| Compound | Symmetry | Case | Method | Remark | Result | expt. |
|---|---|---|---|---|---|---|
| La3O | P6_322, hexagonal | - | DFT-r2SCAN | - | density of states within about 0.2 eV of the Fermi energy 1.141 states/eV per atom; isotropic shear modulus μ (Hill approximation) 17.30 GPa; polycrystalline Young's modulus (Hill) 46.28 GPa; elastic constant C11 71.04 GPa; elastic constant C12 35.39 GPa; elastic constant C13 35.37 GPa | - |
| Li3PS4 (lithium thiophosphate) | I-42m, tetragonal | - | optB88-vdW | doubtful: it includes the strain energy of another functional's geometry | E_f -1.1 eV/atom | - |
| ordered Sn0.125Si0.875 | R-3m, rhombohedral | on the lattice of GeSi7 | WC | - | density of states within about 0.4 eV of the Fermi energy 0.164 states/eV per atom | - |
| NbRu4Al3 | Cmmm | -1.6% biaxial strain in the (100) plane | PBEsol+DMFT | - | highest long-lived on-site d-electron moment in the paramagnetic (PM) phase 0.000 μB; maximum instantaneous local moment of a d shell 1.664 μB; mass enhancement m*/m 1.124 | - |
| InGeS3 | P-31m | - | PBEsol+D3(BJ) | - | mean atomic volume 21 Å³ per atom | - |
| CrPt3 | I4/mmm, tetragonal | spins ferromagnetic | DFT-PBEsol | - | magnetic moment per atom 0.6 Bohr magnetons per atom | CrPt3 (Pm-3m): net moment 0.63 μB/atom (from the magnetisation, on an annealed alloy) |
| MgTiAg4 | Cmmm, orthorhombic | -1.5% uniaxial strain along [100] | EAM (force field) | doubtful: it relaxed to a cell whose proportions differ from the given one's by over 8% | energy relative to the unstrained structure 0.685 meV/atom; σ (uniaxial, tension positive) -0.740 GPa | - |
| C8H14O4 | P1, triclinic | - | PBEsol+D3 | - | calculated direct gap Eg,dir 5.008 eV | - |
| K2PdF3Br | Amm2 | - | B1WC | - | calculated direct gap Eg,dir 2.497 eV | - |
| MoIr2Co | Cmcm, orthorhombic | +1.5% biaxial strain in the (001) plane | DFT-r2SCAN | - | density of states within about 0.2 eV of the Fermi energy 0.871 states/eV per atom; energy relative to the unstrained structure 11.16 meV/atom; avg. in-plane stress (+ = tension) 8.593 GPa | - |
| MnTiVO4 | Cm | -0.8% biaxial strain in the (010) plane | MACE-MPA-0 (machine-learned potential) | - | mean atomic volume 11 Å³ per atom | - |
| BaAg2MnS4 | I222, orthorhombic | +1.5% shear strain between [001] and [100] | optB88-vdW | - | density of states within about 0.2 eV of the Fermi energy 0.371 states/eV per atom; spin polarization around the Fermi energy 87.33 %; highest spin moment of any atom 2.942 μB | - |
| Nb8Ni3Pd | C2/m | - | MACE-MPA-0 (machine-learned potential) | - | E_f -0.1 eV/atom | - |
| Sn2InTe4 | P2/m, monoclinic | - | DFT-HSE06 | - | mean atomic volume 33 Å³ per atom | - |
| In7P3As3Sb | Imm2 | - | GFN1-xTB (tight binding) | - | mean atomic volume 28 Å³ per atom | - |
| Hg3Be2S5 | R3m, rhombohedral | -1% uniaxial strain along [0001] | TASK | - | calculated VBM–CBM gap 1.0 eV | - |